First-principles data

r²SCAN predicts that PdCu₅Sn₂ (space group Pm, monoclinic) (+1% uniaxial strain along [100]) has a longest distance from Cu to its first shell of neighbours of 2.985 Å and a mean transverse strain of -0.342 %.

PBE+D3(BJ) predicts that sphalerite-type cadmium(II) selenide has a volume of 29 Å³ per atom. As measured, CdSe (P63mc) has a volume of 28.05 Å³/atom (diffraction).

PBEsol gives WMo₂N₃ (space group P3̄m1, trigonal) (+3% biaxial strain in the (0001) plane, other dimensions held) a density of states within about 0.4 eV of the Fermi level of 0.484 states/eV per atom, an energy relative to the unstrained cell of 43.79 meV/atom and a mean in-plane stress, positive in tension of 22.33 GPa.

PBE predicts that PdCuIn (space group P3m1, trigonal) has a density of states within about 0.2 eV of the Fermi level of 0.377 states/eV per atom.

WC predicts that Mn₅B₂Si (space group I4/mcm, tetragonal) has a density of states within about 0.4 eV of the Fermi level of 0.854 states/eV per atom, a spin polarisation near the Fermi level of 23.59 % and a largest spin moment on one atom of 1.675 μB.

GFN1-xTB (tight binding) gives BiTe (space group P-3m1) (-0.5% biaxial strain in the (0001) plane) a volume of 31 Å³ per atom. When unstrained BiTe (P-3m1) is measured, the volume is 33.89 Å³/atom (diffraction).

r²SCAN gives Si₂GeO₆ (space group C2, monoclinic) (remark: doubtful) a hole mass (harmonic mean over directions) of 3.318 m_e.

AM05 predicts that alpha-aluminium (at 4 GPa) has a volume of 15 Å³ per atom. In experiments on Al (Fm-3m) at ambient pressure, the volume is 16.41 Å³/atom (diffraction).